1. LaB₃F₁₂ (No. 176): hybrid DFT (HSE06) electronic permittivity 1.87, refractive index 1.37, birefringence 0.019, reflectance below the gap 0.024, electronic polarisability 11.4 Å³ per formula unit
2. C₈H₇O₉Tb (No. 2): r2SCAN and r2SCAN+rVV10 electronic permittivity 2.80, ionic permittivity 2.59, refractive index 1.67, birefringence 0.104, reflectance below the gap 0.063, electronic polarisability 20.6 Å³ per formula unit
3. BiSnF5 (C2/c): DFT (r2SCAN) (remark: has imaginary modes) electronic permittivity 2.91, refractive index 1.70, birefringence 0.087, reflectance below the gap 0.068, electronic polarisability 13.0 Å³ per formula unit, highest polar longitudinal frequency 482 cm-1
4. PdP2 (C2/c): DFT (r2SCAN) electronic permittivity 18.5, ionic permittivity 1.34, refractive index 4.30, birefringence 0.291, reflectance below the gap 0.388, electronic polarisability 10.3 Å³ per formula unit
5. WSrON₂ (No. 29): hybrid DFT (HSE06) electronic permittivity 6.94, refractive index 2.63, birefringence 0.269, reflectance below the gap 0.202, electronic polarisability 10.3 Å³ per formula unit
6. magnesium orthogermanate (Mg₂GeO₄) (No. 70): hybrid DFT (HSE06) electronic permittivity 2.99, refractive index 1.73, birefringence 0.072, reflectance below the gap 0.071, electronic polarisability 7.40 Å³ per formula unit [measured: Mg2GeO4 (Fd-3m): refractive index 1.769 (powder, at 589 nm, grain immersion in white light)]
7. MgFeTi4O10 (Amm2): r2SCAN+U and HSE06 electronic permittivity 4.67, ionic permittivity 17.1, refractive index 2.16, birefringence 0.081, reflectance below the gap 0.135, electronic polarisability 24.2 Å³ per formula unit
8. SrGe₂O₅ (No. 15): hybrid DFT (HSE06) electronic permittivity 3.43, refractive index 1.85, birefringence 0.051, reflectance below the gap 0.089, electronic polarisability 10.3 Å³ per formula unit
9. ZnSbAsO₆ (No. 163): hybrid DFT (HSE06) electronic permittivity 3.76, refractive index 1.94, birefringence 0.167, reflectance below the gap 0.102, electronic polarisability 11.1 Å³ per formula unit
10. SmKTe₂ (No. 166): hybrid DFT (HSE06) electronic permittivity 5.87, refractive index 2.42, birefringence 0.380, reflectance below the gap 0.173, electronic polarisability 21.3 Å³ per formula unit
11. dilead trioxide (Pb₂O₃) (No. 62): hybrid DFT (HSE06) electronic permittivity 6.93, refractive index 2.63, birefringence 0.015, reflectance below the gap 0.202, electronic polarisability 11.9 Å³ per formula unit
12. vanadium(IV) oxide (VO₂) (No. 15): r2SCAN+U and HSE06 electronic permittivity 5.55, ionic permittivity 24.5, refractive index 2.36, birefringence 0.090, reflectance below the gap 0.163, electronic polarisability 4.88 Å³ per formula unit [measured: VO2 (P21/c): electronic permittivity 9.7, refractive index 2.59]
13. Li6O(PO4)Cl (F-43m): DFT (r2SCAN) (remark: has imaginary modes) electronic permittivity 2.59, refractive index 1.61, birefringence 0.000, reflectance below the gap 0.055, electronic polarisability 11.4 Å³ per formula unit, highest polar longitudinal frequency 1094 cm-1
14. BiAlCdTe (No. 160): r2SCAN and r2SCAN+rVV10 electronic permittivity 11.4, ionic permittivity 2.43, refractive index 3.38, birefringence 0.136, reflectance below the gap 0.296, electronic polarisability 24.5 Å³ per formula unit
15. Eu2MgSi2O7 (P-421m): PBEsol+U electronic permittivity 3.11, ionic permittivity 6.02, refractive index 1.76, birefringence 0.022, reflectance below the gap 0.076, electronic polarisability 16.3 Å³ per formula unit
16. W2MoTe2S4 (P3m1): hybrid DFT (HSE06) electronic permittivity 12.3, refractive index 3.50, birefringence 1.658, reflectance below the gap 0.309, electronic polarisability 35.5 Å³ per formula unit
17. huntite (CaMg₃C₄O₁₂): hybrid DFT (HSE06) electronic permittivity 2.59, refractive index 1.61, birefringence 0.164, reflectance below the gap 0.054, electronic polarisability 16.7 Å³ per formula unit [measured: refractive index 1.617 (huntite, at 589 nm, average index of fine-grained aggregate)]
18. TaCu₃TeSe₃ (No. 160): hybrid DFT (HSE06) electronic permittivity 6.37, refractive index 2.52, birefringence 0.047, reflectance below the gap 0.187, electronic polarisability 29.0 Å³ per formula unit
19. HgBeTe2 (Cm): r2SCAN and r2SCAN+rVV10 electronic permittivity 9.54, ionic permittivity 4.95, refractive index 3.09, birefringence 0.168, reflectance below the gap 0.261, electronic polarisability 19.7 Å³ per formula unit
20. AgHoTe₂ (No. 113): hybrid DFT (HSE06) electronic permittivity 9.26, refractive index 3.04, birefringence 0.129, reflectance below the gap 0.255, electronic polarisability 20.2 Å³ per formula unit
21. α-caesium perrhenate: hybrid DFT (HSE06) electronic permittivity 2.48, refractive index 1.58, birefringence 0.006, reflectance below the gap 0.050, electronic polarisability 10.2 Å³ per formula unit
22. tetragonal double perovskite WCdSr₂O₆: hybrid DFT (HSE06) electronic permittivity 4.09, refractive index 2.02, birefringence 0.013, reflectance below the gap 0.114, electronic polarisability 16.5 Å³ per formula unit
23. TiRhSn (Cm): DFT (r2SCAN) electronic permittivity 25.1, ionic permittivity 11.2, refractive index 5.01, birefringence 0.155, reflectance below the gap 0.445, electronic polarisability 11.8 Å³ per formula unit
24. TiZr₂O₆ (No. 136): DFT (r2SCAN) electronic permittivity 5.34, ionic permittivity 73.0, refractive index 2.31, birefringence 0.138, reflectance below the gap 0.157, electronic polarisability 15.3 Å³ per formula unit